When PbCdSSe (space group R3m) (-1% (101̄0) biaxial strain) is calculated with rev-vdW-DF2, the theoretical direct band gap is 0.795 eV.
We ran B3LYP on MgGeTi₂O₆ (space group R3) and found that its theoretical direct band gap is 3.494 eV.
When Ga2AlP3 (space group P3m1) (on the lattice of Ga2AlAs3) is calculated with B3LYP, the theoretical direct band gap is 2.280 eV.
When ordered In₀.₅Ga₀.₃₇₅Al₀.₁₂₅N (space group P4̄) (+3% (001) biaxial strain) is calculated with HSE06@PBE, the theoretical direct band gap is 1.522 eV.
When TaSr₂ScO₆ (space group Pmm2) is calculated with SCAN, the theoretical direct band gap is 1.898 eV.
Measurements on Zn2MgO3 (alloy, P63mc) find a band gap of 3.99 eV (film, optical transmission). We ran DFT (PBE) on Zn₂MgO₃ (space group Imm2) (uniaxial strain ∥ [010]: -1%) and found that its theoretical direct band gap is 1.426 eV.
Measurements on WNiO4 (P2/c) find a smallest direct gap of 3.0 eV (nanostructure, UV-Vis-NIR absorbance). We ran r2SCAN meta-GGA on WNiO₄ (space group P2/c) (ferromagnetic (001) sheets with alternating magnetization) and found that its theoretical direct band gap is 2.203 eV.
We ran r2SCAN meta-GGA on ordered Cd₀.₅Zn₀.₅Te (space group P4̄m2) and found that its theoretical direct band gap is 1.346 eV.
When ordered AlSe₀.₇₅S₀.₂₅ (space group P3m1) (lattice fixed to that of Ga₄Se₃S) is calculated with HSE06 hybrid DFT, the theoretical direct band gap is 2.689 eV.
We ran GW (G0W0 from PBEsol) on B₆N₅P (space group R3) (-2.4% (0001) biaxial strain) and found that its theoretical direct band gap is 4.859 eV.
When Sc₂YLuO₆ (space group R32) (lattice fixed to that of LaYSc₂O₆) is calculated with HSE06 hybrid DFT, the theoretical direct band gap is 4.985 eV.
When Zn₄Mg₂SSe₅ (space group P3m1) (+0.8% (0001) biaxial strain) is calculated with mBJ, the theoretical direct band gap is 2.911 eV.
Experiment gives unstrained SnO2 (P42/mnm) a band gap of 3.5 eV (approximate). When tetragonal rutile SnO₂ (+2% biaxial (001) strain at constant perpendicular cell length) is calculated with PBE0@PBE, the theoretical direct band gap is 3.146 eV.
When CsCl (Pm-3m) is measured, the band gap is 8.3 eV. When α-CsCl (space group Pm-3m) is calculated with HSE06@PBE, the theoretical direct band gap is 6.279 eV.
Experimentally, unstrained PbSe (rocksalt, Fm-3m) has a smallest direct gap of 0.29 eV (300 K). We ran GW (G0W0 from LDA) on rock-salt PbSe (-1% (001) biaxial strain) and found that its theoretical direct band gap is 0.361 eV.
When ordered MoS₁.₅Se₀.₅ (space group Pmm2) is calculated with GW (G0W0 from PBE), the theoretical direct band gap is 1.564 eV.
When Se5S (space group P1) (+2% uniaxial strain along [001], other dimensions held) is calculated with GW (G0W0 from PBE), the theoretical direct band gap is 1.869 eV.
When Pb₂MgS₂Se (space group P3m1) is calculated with GW (G0W0 from PBE), the theoretical direct band gap is 2.343 eV.
We ran GW (G0W0 from PBE) on MgBaS₂ (space group R3̄m) (lattice fixed to that of SrMgS₂) and found that its theoretical direct band gap is 3.642 eV.
We ran DFT (PBE) on MgScAlO4 (space group R3m) (+0.5% biaxial strain in the (0001) plane) and found that its theoretical direct band gap is 4.222 eV.
In the lab, MgF2 (P42/mnm) shows a band gap of 12.4 eV (reflectance). We ran GW (G0W0 from PBE) on fluorite MgF2 (space group Fm-3m) and found that its theoretical direct band gap is 10.82 eV.
When ordered Sn₀.₂₅Ge₀.₂₅Si₀.₅O₂ (space group P3) is calculated with PBE0@PBE, the theoretical direct band gap is 6.189 eV.
In the lab, HfPbO3 (perovskite, Pbam) shows a band gap of 3.4 eV (optical measurement). When HfPbO₃ (space group Amm2) is calculated with HSE06@PBE, the theoretical direct band gap is 3.902 eV.
Experimentally, unstrained MgGeO3 (Pbca) has an optical gap of 5.68 eV (polycrystal, 295 K, diffuse reflectance). We ran DFT (PBE) on MgGeO₃ (space group C2/m) ([100] axis strained by +1.5%, remaining dimensions unchanged) and found that its theoretical direct band gap is 2.775 eV.
We ran GW (G0W0 from PBE) on PbF₄ (space group I4/mmm) and found that its theoretical direct band gap is 3.883 eV.
When AlCo (space group P2₁3) is calculated with r2SCAN meta-GGA (remark: doubtful: the gap is so narrow that the bands may be crossed or inverted), the theoretical direct band gap is 0.051 eV.
When tetragonal Ruddlesden-Popper Hf₂Sr₃O₇ (space group I4/mmm) is calculated with DFT-LDA, the theoretical direct band gap is 3.752 eV.
Measurements on SnSe2 (P-3m1) find a smallest direct gap of 1.97 eV (CdI2 type, single crystal, 77 K, allowed direct transitions, optical absorption edge). We ran HSE06@PBE on 1T-SnSe₂ and found that its theoretical direct band gap is 1.810 eV.
In experiments on unstrained Y2O3 (cubic, Ia-3), the band gap is 5.6 eV. We ran PBE0 on hexagonal Y₂O₃ (space group P3̄m1) (lattice fixed to that of Gd₂O₃) and found that its theoretical direct band gap is 6.629 eV.
We ran HSE06@PBE on InLiPI (space group R3m) (at a pressure of 0.5 GPa) and found that its theoretical direct band gap is 1.652 eV.
We ran TPSS on Zn₂CdS₃ (space group P3m1) (uniaxial strain ∥ [11̄00]: -1.2%) and found that its theoretical direct band gap is 1.529 eV.
When Mg2GeSiO6 (space group R3) (+2% biaxial strain in the (0001) plane, other dimensions held) is calculated with HSE06@PBE, the theoretical direct band gap is 5.999 eV.